Calculated properties

Formula  Symmetry  Case  Theory  Remark  Result  experiment
bct tin  I4/mmm  started as Immm  GFN1-xTB (tight binding)  -  atomic volume 19.8 Å³ per atom  volume = 29.51 Å³/atom (diffraction)
Sc2InGaN4  C2  -  DFT (PBE)  -  density 5.947 g/cc; mean nearest-neighbor separation 2.216 Å; lattice constant a 6.391 Å; lattice parameter b 12.82 Å; lattice constant c 5.511 Å; angle β between the conventional lattice vectors a and c 125.1 °  -
ordered ZnS0.5Te0.5  R3m  -  RPBE  -  elastic stiffness c13 29.61 GPa; elastic stiffness c33 96.53 GPa; elastic stiffness c44 20.09 GPa; Hill-averaged Poisson ratio 0.300; longitudinal sound velocity vl (polycrystalline) 4.181 km/s; transverse wave speed cT in a polycrystalline solid 2.233 km/s  -
HfS2 (hafnium disulfide)  -  sheet, +3% biaxial strain in its plane  DFT (PBE)  -  VBM depth below vacuum 6.59 eV  -
zinc blende ZnS  F-43m  +1% uniaxial strain along [110], other dimensions held  DFT (PBE)  -  strain energy 0.619 meV per atom; σ_uniaxial (tensile > 0) 1.194 GPa  -
ordered TiSi0.625Ge0.375  Pm  +2% biaxial strain in the (001) plane  DFT (PBE)  -  density of states N(E) averaged over approximately EF ± 0.4 eV 0.612 states/eV per atom  -
BaCa2F6  P-3m1  -  PET-MAD-S 1.6 (machine-learned potential)  -  lowest zone-center optical phonon frequency (negative if imaginary) 78.02 1/cm  -
SmB5P  P4mm  +3.6% uniaxial strain along [001]  DFT (PBE)  -  lattice constant a 4.215 Å; lattice constant c 4.699 Å; density 4.682 g/cc; mean nearest-neighbor separation 1.871 Å; minimum first-shell distance around P 1.908 Å; distance from phosphorus to the furthest atom in its first coordination sphere 2.062 Å  -
ordered Hg0.5Zn0.5S0.5Te0.5  R3m  -  DFT-LDA  -  atomic volume 25.8 Å³ per atom  -
wurtzite lithium chloride  -  -  PET-OMat-S (machine-learned potential)  -  elastic stiffness c44 9.10 GPa  -
BaPbO3  Imma  -1% uniaxial strain along [100]  HSE06@PBE  -  calculated direct band gap 0.502 eV  -
ordered Al0.5Ga0.5Sb  P-4m2  -  PET-OMAD-S (machine-learned potential)  -  atomic volume 28.8 Å³ per atom  -
Si2GeN4  P2_1/m  -1% uniaxial strain along [010]  DFT (PBE)  doubtful  electron effective mass m* 0.46 m₀  -
CuBiF4  Cmmm  -  DFT (PBEsol)  -  largest local magnetic moment (spin contribution) 0.078 Bohr magnetons  -
MgGePBi  R3m  at 4 GPa  DFT (PBE)  -  volume change -8.279 %  -
CaPbTi2O6  P4mm  at 10 GPa  GLLB-SC  -  reciprocal of the direction-averaged inverse hole effective mass 0.890 m₀  -
ordered Sc0.5In0.5N  R-3m  +2% biaxial strain in the (0001) plane  HSE06 hybrid DFT  -  calculated band gap 2.28 eV  -
inverse Heusler Ti2CoSi  -  +2% biaxial strain in the (001) plane  DFT-LDA  -  largest local magnetic moment (spin contribution) 1.220 Bohr magnetons; strain energy 7.929 meV per atom; average in-plane stress (tensile positive) 4.884 GPa  -
WMoN2  P-3m1  -3% uniaxial strain along [1-100]  DFT (PBE)  -  lattice constant a 2.799 Å; lattice constant c 5.786 Å; density 12.77 g/cc; mean nearest-neighbor separation 2.174 Å; minimum first-shell distance around Mo 2.179 Å; distance from molybdenum to the furthest atom in its first coordination sphere 2.189 Å  -
Ruddlesden-Popper Sr3Fe2O6  I4/mmm  +1.2% biaxial strain in the (110) plane  PET-OMat-S (machine-learned potential)  -  strain energy 3.009 meV per atom; average in-plane stress (tensile positive) 2.711 GPa  -
MnZn  Pm-3m  -  DFT (PBE)  -  net magnetic moment μ 1.45 μB/atom  -
BiSb5Te9  -  sheet  LAK  -  reciprocal of the direction-averaged inverse hole effective mass 0.499 m₀  -
Al3B5As8  Cm  -1% biaxial strain in the (010) plane  r2SCAN meta-GGA  -  lattice constant a 12.59 Å; lattice parameter b 3.597 Å; lattice constant c 12.10 Å; density 4.453 g/cc; mean nearest-neighbor separation 2.056 Å; minimum first-shell distance around Al 2.147 Å  -
Cd2Zn  I4/mmm  -  PET-OMAD-S (machine-learned potential)  -  atomic volume 18.7 Å³ per atom  -
PtPdGeSi  Pm  -3% uniaxial strain along [100]  DFT (PBEsol)  -  lattice constant a 5.506 Å; lattice parameter b 3.621 Å; lattice constant c 6.113 Å; density 10.96 g/cc; mean nearest-neighbor separation 2.443 Å; minimum first-shell distance around Si 2.395 Å  -
2H-molybdenum ditelluride  P6_3/mmc  at 0.5 GPa  rev-vdW-DF2  -  lowest zone-center optical phonon frequency (negative if imaginary) 26.32 1/cm  -
RuCo  P3m1  +0.8% uniaxial strain along [0001]  DFT (PBEsol)  -  average transverse strain -0.178 %  -
Al7PAs6  R3m  +1.2% uniaxial strain along [0001]  DFT (PBE)  -  average transverse strain -0.227 %  -
ordered In0.75Al0.125Ga0.125P  Amm2  -  DFT (PBE)  -  atomic volume 20.5 Å³ per atom  -
PtMn3  Pm-3m  on the lattice of PtNi3  PW91  -  density of states N(E) averaged over approximately EF ± 0.2 eV 1.145 states/eV per atom; spin polarisation near the Fermi level 13.97 %; largest local magnetic moment (spin contribution) 0.857 Bohr magnetons  PtMn3 (Pm-3m): ordered moment = 3 μB (for Mn, give or take 0.3, at 77 K, by neutron diffraction, on a powder)
PbRuP2  R3m  at 4 GPa  revTPSS  -  density of states N(E) averaged over approximately EF ± 0.2 eV 0.604 states/eV per atom; mean Fermi speed 4.812 10⁵ m/s  -
hexagonal close-packed ruthenium  -  -  revPBE  -  atomic volume 13.9 Å³ per atom  volume = 13.57 Å³/atom (diffraction)